Simulation summary

ensemble Monte Carlo (on r2SCAN's valleys corrected by HSE06) run on ZnMgLi5As3 in Cm, monoclinic finished: electron vd (100 kV/cm) = 0.93 10⁷ cm/s
r2SCAN run on WTaHfB2 in P42/mnm, tetragonal finished: shear modulus G = 193 GPa, Young modulus = 465 GPa
r2SCAN run on UAg2K2S4 in C2/m, monoclinic finished: cell volume per atom = 24.2 Å³ per atom
a learned potential, harmonic, on a structure that the potential relaxed and DFT didn't run on Sn5GaY2 in P4/mmm, tetragonal, element: Y finished: wavenumber of the lowest-lying q = 0 optical phonon computed with an ML potential (negative for an unstable mode) = 51 cm⁻¹, ML-potential frequency of the top Gamma-point phonon excluding the LO shift = 168 cm⁻¹, lowest vibrational wavenumber among modes that double the unit cell (machine-learned force field, negative when imaginary) = 32 cm⁻¹, imaginary soft-mode frequency from an ML potential (most negative value, 0 if none) = 0 cm⁻¹, maximum phonon frequency (machine-learning potential) = 174 cm⁻¹, ⟨ωph⟩ (ML potential) = 97 cm⁻¹
r2SCAN+U run on LiNiAsO4 in Imma, (001) surface finished: E_vac − E_VBM = 7.48 eV
HSE06, on the structure from r2SCAN run on NiBa4O5 in P4/nmm, tetragonal finished: ion-clamped dielectric constant = 3.87
r2SCAN with independent particles and HSE06's gap, at long wavelengths run on SnZrBa3O6 in R-3c, rhombohedral finished: long-wavelength birefringence in the independent-particle approximation = 0.102, index of refraction n(λ → ∞) at the independent-particle level = 2.18
r2SCAN run on InMoN2 in P3m1 finished: cell volume per atom = 13.1 Å³ per atom
DD-RSH-CAM with spin-orbit coupling run on Al4InSb5 in I-4, tetragonal finished: calculated difference between the lowest direct and fundamental band gaps (E_dir − Eg) in DD-RSH-CAM = 0.26 eV
Boltzmann equation in PET-OMat, on a structure that the potential relaxed and DFT didn't run on GeV2O4 in Fd-3m, cubic, temperature: 300 finished: direction-averaged lattice thermal conductivity at 300 K from the phonon BTE with a machine-learning interatomic potential = 32.70 W/m-K, highest principal lattice thermal conductivity at 300 K from the Peierls–Boltzmann equation with a machine-learned force field = 32.70 W/m-K, phonon thermal conductivity κph in the direction where it is lowest, from the Boltzmann equation with an ML potential at 300 K = 32.70 W/m-K, κL anisotropy (max/min) at 300 K from the phonon BTE with an ML potential = 1.00, isotopically pure mean κL at 300 K (MLIP, BTE) = 33.39 W/m-K, mean relative phonon linewidth at 300 K (BTE, machine-learning potential) = 0.56 %
r2SCAN linear response, Monte Carlo run on Ni4Co in I4/m, tetragonal, transition: Curie finished: Curie temperature from linear response = 1312 K
r2SCAN run on dicalcium silicide (Ca2Si) in Fm-3m, cubic, temperature: 300 finished: c-axis lattice thermal conductivity at 300 K from the Boltzmann transport equation with r2SCAN = 8.94 W/m-K
r2SCAN+U run on Cu6Tl4O5 in P31c, trigonal finished: D_calc = 8.28 g/cc, energy above the lowest-energy combination of other phases = 44 meV per atom
r2SCAN+U run on CuMg5O6 in C2/m finished: shear modulus G = 103 GPa, Young modulus = 256 GPa
r2SCAN run on Ni2TiTe2 in Pmma (remark: the magnetic order is undecided) finished: net spin moment = 0.00 Bohr magnetons per atom
r2SCAN+rVV10 run on indium antimonide (InSb) finished: cell volume per atom = 34.7 Å³ per atom [observed: volume = 34.12 Å³/atom (diffraction)]
HSE06 run on hafnium tungstate (HfW2O8) in Cmmm, orthorhombic finished: calculated band-gap energy = 0.00 eV
HSE06 run on RbB2PO6 in Pna21, orthorhombic finished: calculated band-gap energy = 7.23 eV
r2SCAN run on La2IrSi3 in P6/mmm finished: cell volume per atom = 21.7 Å³ per atom
a photodiode's simulation (drift-diffusion from r2SCAN and HSE06, with an input set by hand) run on zinc-blende cadmium selenide, wavelength: 630, thickness: 500, diameter: 5, bias: 0, gap: HSE06, bands: semilocal, shift: 0.39 (remark: with an input set by hand) finished: bandwidth (BW) as a photodiode = 16.93 GHz, QE (λ = 630 nm) = 79 %, bandwidth × quantum efficiency = 13.42 GHz, photodiode saturation current density = 4347.6 A/cm²
r2SCAN, from the optical spectrum run on Hf2N2Cl in P-3m1, trigonal finished: ħω_p (Drude) = 3.20 eV
r2SCAN+rVV10 run on Ge6Sb3As in Pm, monoclinic finished: shear modulus G = 23 GPa, Young modulus = 58 GPa
r2SCAN run on WV5Si2 in P-4m2, tetragonal finished: D_calc = 7.82 g/cc, E_coh = 5.56 eV atom⁻¹, DOS(EF) = 1.134 per eV per atom
r2SCAN run on Y6C2O2N in C2/m, monoclinic finished: bulk modulus = 121 GPa
Boltzmann equation in PET-MAD, on a structure that the potential relaxed and DFT didn't run on SnCa2S4 in Pnma, orthorhombic, temperature: 300 finished: direction-averaged lattice thermal conductivity at 300 K from the phonon BTE with a machine-learning interatomic potential = 3.36 W/m-K, highest principal lattice thermal conductivity at 300 K from the Peierls–Boltzmann equation with a machine-learned force field = 4.07 W/m-K, phonon thermal conductivity κph in the direction where it is lowest, from the Boltzmann equation with an ML potential at 300 K = 2.47 W/m-K, κL anisotropy (max/min) at 300 K from the phonon BTE with an ML potential = 1.65, isotopically pure mean κL at 300 K (MLIP, BTE) = 3.40 W/m-K, mean relative phonon linewidth at 300 K (BTE, machine-learning potential) = 1.62 %
r2SCAN run on InZn2 in P63/mmc, hexagonal finished: net spin moment = 0.00 Bohr magnetons per atom
r2SCAN run on WC-type molybdenum monocarbide finished: rms electron velocity at the Fermi level = 6.10 10⁵ m/s, a-axis plasma frequency = 4.39 eV, ωp,b = 4.39 eV, ħω_p,c = 3.90 eV
HSE06 run on Li2Ti4O9 in P-3c1 finished: cell volume per atom = 10.0 Å³ per atom
r2SCAN run on Si16C17 in P31m finished: net spin moment = 0.00 Bohr magnetons per atom
r2SCAN run on lithium disilicate (Li2Si2O5) in P21/c, monoclinic finished: ion-clamped dielectric constant = 2.49, wavenumber of the softest optical phonon = 76 cm⁻¹, max. Gamma-point phonon frequency (incl. LO/TO splitting) = 1187 cm⁻¹, Pekar factor 1/ε∞ − 1/ε_0 = 0.223
r2SCAN run on (001)-oriented AlMg2SbN4 surface in I-4, tetragonal (remark: may be polar) finished: E_surf = 2.15 J/m^2
HSE06 run on BeB38As38Te in P3 finished: formation energy per atom = -0.09 eV atom⁻¹